formula & space group & theory & atomic volume [A^3/atom] & measured \\
\hline
C18H18Br2N2O2 & #2 & r²SCAN+D3(BJ) & 10.0 & volume 10.70 Å³/atom (296 K, diffraction) \\